With DFT-HSE06, we obtain for Sc2MnRu2Sn [P-3m1] a transverse elastic wave velocity in the polycrystal of 3.334 km/s and a Debye temperature from elastic constants of 429.3 K.
With DFT-PBEsol, we obtain for CuAgCdSnSSe3 [P1] a transverse elastic wave velocity in the polycrystal of 1.781 km/s and a Debye temperature from elastic constants of 205.3 K.
Calculations on Ca3HfZr2Bi6 [C2/m, #12] with PET-OMAD-S (machine-learned potential) yield a transverse elastic wave velocity in the polycrystal of 1.767 km/s and a Debye temperature from elastic constants of 191.3 K.
In experiments on BaSnS2 (monoclinic, P21/c), the Debye temperature is 198 K (powder, calorimetric, heat capacity). With DFT-PBEsol, we obtain for BaSnS2 [Pm] a transverse elastic wave velocity in the polycrystal of 2.135 km/s and a Debye temperature from elastic constants of 235.6 K.
Calculations on CsAcSeS [P2/m] with DFT-PBEsol yield a transverse elastic wave velocity in the polycrystal of 1.835 km/s and a Debye temperature from elastic constants of 184.7 K.
With PET-OMat-S (machine-learned potential), we obtain for CuAuCdGeS3Te [P1, #1] a transverse elastic wave velocity in the polycrystal of 1.742 km/s and a Debye temperature from elastic constants of 201.6 K.
With MACE-MPA-0 (machine-learned potential), we obtain for Ba6AlGaO10 [I-42m] a transverse elastic wave velocity in the polycrystal of 1.855 km/s and a Debye temperature from elastic constants of 237.8 K.
Calculations on In2PbI5Cl [P1, #1] with DFT-r2SCAN yield a transverse elastic wave velocity in the polycrystal of 0.872 km/s and a Debye temperature from elastic constants of 84.50 K.